formula; symmetry; case; method; mean atomic volume [Å³/atom]; expt.
B2 cesium iodide; -; at 2 GPa; SCAN; 43.3; CsI (Pm-3m) at ambient pressure: volume 47.62 Å³/atom (diffraction)
hexagonal zinc sulfide; -; -0.75% biaxial strain in the (10-10) plane; PBEsol+D3; 18.6; unstrained ZnS (P63mc): volume 19.81 Å³/atom (diffraction)
lithium chromium oxide (LiCrO2); C2/m, #12; -; DFT-PBEsol; 8.5; LiCrO2 (R-3m): volume 8.76 Å³/atom (diffraction)
ordered GeS0.25Se0.5Te0.25; Pm, #6; -1% biaxial strain in the (001) plane; rev-vdW-DF2; 23.9; -
Ti2NbRu4Al; R-3m; +0.8% biaxial strain in the (11-20) plane; PET-OMat-S (machine-learned potential); 14.9; -
NaCl-type SmO; -; at 12 GPa; DFT-PBE; 14.5; SmO (Fm-3m) at ambient pressure: volume 15.52 Å³/atom (diffraction)
Ag2CdSnSe4; I-42m, #121; -; DFT-PBEsol; 27.2; -
RuAl5; Amm2, #38; -; DFT-PBEsol; 15.0; -
Ag2In; Cm, #8; -2.4% biaxial strain in the (001) plane; DFT-r2SCAN; 18.7; -
Hf4CN3; C2/m, #12; started as C2/m (form 1); DFT-PBE; 11.8; -
ordered Sn0.2Si0.3Ge0.5; I-4m2, #119; -; DFT-PBEsol; 23.9; -
Co3NiSi8; Cmmm, #65; -; PW91; 13.1; -